Calculated properties

r2SCAN+rVV10 run on InBNP (Amm2) finished: heat of formation = 0.5 eV atom⁻¹
PET-OMAD-S (machine-learned potential) run on Ti₄VCN₄ (Immm), ε_biax = -1% in the (001) plane finished: E_strain = 3.248 meV per atom, half-trace of the in-plane stress tensor (compression negative) = -5.660 GPa
GGA-PBE run on MoReS3Se (P3m1) finished: DOS near E_F (about ±0.2 eV) = 0.499 states/eV per atom, degree of spin polarisation around E_F = 16.63 %, maximum local spin moment = 0.392 μB
LAK run on SnSiO₄ (P4̄2₁m) finished: heat of formation = -2.3 eV atom⁻¹
PET-MAD-S 1.6 (machine-learned potential) run on SiGe₃ (P6₃mc) finished: heat of formation = 0.0 eV atom⁻¹
r²SCAN run on Mg2ZnO3 (P-3m1), -0.8% biaxial strain in the (0001) plane finished: average volume per atom = 9 Å3/atom
GGA-PBEsol run on InAl₄N₅ (R3̄m), ε_biax = -0.75% in the (0001) plane finished: calculated band gap = 2.9 eV; vs lab value: Al0.8In0.2N (alloy, P63mc): band gap = 4.44 eV (film, in the basal plane, 300 K, spectroscopic ellipsometry)
MACE-MPA-0 (machine-learned potential) run on zinc-blende SiGe (F-43m), at 4 GPa finished: compression modulus = 101 GPa
RPBE run on Ti₃MoRuCo (P4mm), biaxially strained by +1% in the (001) plane, cell otherwise fixed finished: DOS near E_F (about ±0.2 eV) = 0.767 states/eV per atom, degree of spin polarisation around E_F = -1.83 %, maximum local spin moment = 0.686 μB
GGA-PBE run on Mn₂Fe₄CdSn (R3̄m) finished: density = 8.398 g/cm3, mean distance to the closest neighbouring atom = 2.610 Å, unit-cell edge length a = 4.280 Å, c = 21.10 Å, average nearest-neighbor distance at the 8-coordinate Sn site = 2.636 Å
PBE+D3(BJ) run on BiSbGa₂Te₆ (Pm) finished: minimum first-shell coordination distance d_min of Te = 2.785 Å, maximum first-shell bond length around tellurium = 3.173 Å
MACE-MPA-0 (machine-learned potential) run on In₂SeS (Pmn2₁) (remark: without LO-TO splitting) finished: highest Γ-point phonon frequency = 283 cm^-1
optB88-vdW run on Zr₅CuSn₃ (P6₃/mcm) finished: DOS near E_F (about ±0.4 eV) = 0.793 states/eV per atom
TPSS run on In₃AlN₄ (Cm), ε_biax = +1.5% in the (001) plane (remark: doubtful: the gap is so narrow that the bands may be inverted) finished: orientationally averaged effective hole mass (harmonic average) = 0.126 mₑ
DFT-LDA run on YGaAl₂N₄ (P3m1) (remark: without LO-TO splitting) finished: highest Γ-point phonon frequency = 803 cm^-1
PET-MAD-S 1.6 (machine-learned potential) run on HfSiC₂ (P6₃mc), ε_biax = +1.6% in the (0001) plane finished: average volume per atom = 13 Å3/atom
rev-vdW-DF2 run on Sn₈S₃Se₃Te₂ (Pm) finished: average electron effective mass = 0.20 mₑ
GGA-PBE run on BaHfO₂Cl₂ (P4mm) (remark: doubtful: it includes the strain energy of another functional's geometry) finished: heat of formation = -2.7 eV atom⁻¹
HSE06@PBE run on Al₄PSb₃ (Pmm2), biaxially strained by +2% in the (001) plane, cell otherwise fixed finished: calculated E_g^dir = 1.251 eV
HSE06@PBE run on rock-salt BaS (Fm3̄m), ε_biax = +0.5% in the (001) plane finished: calculated band gap = 3.0 eV; vs lab value: unstrained BaS (rock salt, Fm-3m): band gap = 3.8 eV
HSE06@PBE run on Bi₂Ga₂As₃Br₃, isolated sheet, at the lattice parameters of Bi₂In₂As₃Br₃ (remark: doubtful) finished: VBM depth below vacuum = 6.0 eV
SevenNet-l3i5 (machine-learned potential) run on Zr₂N₂O (I4/mmm) finished: average volume per atom = 18 Å3/atom
HSE run on BaCaRu₂O₆ (I4̄2m), at the lattice parameters of SrCaRu₂O₆ finished: magnetic moment = 0.4 Bohr magnetons per atom
r²SCAN run on FeNiAs₂O₈ (Pc) finished: magnetic moment = 0.2 Bohr magnetons per atom
GGA-PBE run on B2 ScRu (Pm3̄m) finished: DOS near E_F (about ±0.2 eV) = 0.965 states/eV per atom, mean carrier speed at the Fermi energy = 4.976 10⁵ m/s, Hill-averaged shear modulus G_H = 54.71 GPa, Hill Young's modulus E_H = 145.5 GPa, C11 = 242.3 GPa, C12 = 92.59 GPa; vs lab value: Young's modulus = 155 GPa (B2)
GGA-PBE run on TiSiC2 (P3m1) (remark: without LO-TO splitting) finished: highest Γ-point phonon frequency = 715 cm^-1
GGA-PBE run on Co₃Ir (Pmm2), ε_biax = +1% in the (001) plane finished: DOS near E_F (about ±0.2 eV) = 1.113 states/eV per atom, degree of spin polarisation around E_F = -25.39 %, maximum local spin moment = 1.807 μB, E_strain = 2.896 meV per atom, half-trace of the in-plane stress tensor (compression negative) = 3.970 GPa
LAK run on Si3C2Ge (Imm2), +1.6% uniaxial strain along [100] finished: DOS near E_F (about ±0.2 eV) = 0.122 states/eV per atom
GGA-PBEsol run on HfZrO₄ (P4̄m2), biaxially strained by +1.6% in the (110) plane, cell otherwise fixed finished: mean distance to the closest neighbouring atom = 2.069 Å, minimum first-shell coordination distance d_min of Hf = 2.063 Å, maximum first-shell bond length around hafnium = 2.063 Å
PBE+D3(BJ) run on PbSiCl₆ (C2), +1.2% uniaxial strain parallel to [100] finished: average volume per atom = 28 Å3/atom
revPBE+D3(BJ) run on hcp Cd finished: DOS near E_F (about ±0.2 eV) = 0.228 states/eV per atom, Hill-averaged shear modulus G_H = 23.80 GPa, Hill Young's modulus E_H = 62.55 GPa, C11 = 129.9 GPa, C12 = 51.19 GPa, C13 = 33.32 GPa; vs lab value: shear modulus = 24.8 GPa (single crystal, maximum over crystal directions), Young's modulus = 51 GPa (hcp, polycrystal), C11 = 121 GPa (hexagonal, single crystal, 293 K, isothermal), C12 = 40 GPa (hexagonal, single crystal, 298 K, adiabatic), C13 = 40.5 GPa (single crystal, 298 K, adiabatic)
HSEsol run on rock-salt ZnO (Fm-3m) finished: calculated E_g^dir = 3.820 eV; vs lab value: ZnO (P63mc): band gap = 3.37 eV (powder, 10 K, photoluminescence)